DFT results

Q: What does r2SCAN+rVV10 give for ZrIrSb (space group F-43m)?
A: The E_f is -1.1 eV per atom.

Q: What does r²SCAN give for LaMgSbO (space group P4/nmm, no. 129)?
A: The E_f is -2.1 eV per atom.

Q: What does r2SCAN+rVV10 give for potassium tin sulfide (K3SnS3) (space group R-3, no. 148)?
A: The E_f is -1.2 eV per atom.

Task: estimate the r2SCAN+rVV10 result for sodium thorium selenide (NaTh2Se6) (space group Pmm2, no. 25).
Answer: E_f -1.6 eV per atom

Task: estimate the r2SCAN+rVV10 result for TaNI (space group Pmmn, no. 59).
Answer: E_f -0.9 eV per atom

Task: estimate the r²SCAN result for Nb2NO6F (space group Cm, no. 8).
Answer: E_f -2.1 eV per atom

Q: What does r2SCAN+rVV10 give for Li2NbOCl4 (space group C2/m)?
A: The E_f is -2.1 eV per atom.

Q: What does r2SCAN+rVV10 give for intermetallic YGa2 (space group P6/mmm, no. 191)?
A: The E_f is -0.8 eV per atom.
Experiment gives it a formation enthalpy of -204 kJ/mol (give or take 0.024, by direct synthesis calorimetry).

Q: What does r²SCAN give for thorium aluminum carbide (ThAl3C) (space group Cmcm, no. 63)?
A: The E_f is -0.2 eV per atom.

Q: What does r²SCAN give for intermetallic ScZrTc2 (space group Fm-3m, no. 225)?
A: The E_f is -0.2 eV per atom.

Task: estimate the r2SCAN+U result for γ-MnO2 (space group C2/m, no. 12).
Answer: E_f -1.8 eV per atom
Experiment gives MnO2 (pyrolusite, P42/mnm) a formation enthalpy of -520.9 kJ/mol, or -1.8 eV/atom (298 K).

Task: estimate the r²SCAN result for scandium nickel silicide (ScNiSi) (space group Pnma, no. 62).
Answer: E_f -0.9 eV per atom

Task: estimate the r²SCAN result for RbScAs2O7 (space group P2_1/c, no. 14).
Answer: E_f -2.1 eV per atom

Task: estimate the r²SCAN result for titanium tungsten molybdenum carbide (TiWMoC3) (space group R3m, no. 160).
Answer: E_f -0.4 eV per atom

Q: What does r2SCAN+rVV10 give for AlPO4 (space group Cc)?
A: The E_f is -2.9 eV per atom.
Experimentally, AlPO4 (phase not stated) has a formation enthalpy of -1733.8 kJ/mol (single crystal, 298 K).

Q: What does r2SCAN+rVV10 give for KYS2 (space group R-3m)?
A: The E_f is -2.2 eV per atom.